NaCaTiTaO6 (P2_1) by HSE06 => calculated smallest direct gap 4.34 eV, calculated Eg (with SOC) 4.27 eV
Nb3Ga2 (P4/mbm) by r²SCAN => V/N 17 Å^3/atom; vs lab value: volume 16.77 Å³/atom (diffraction)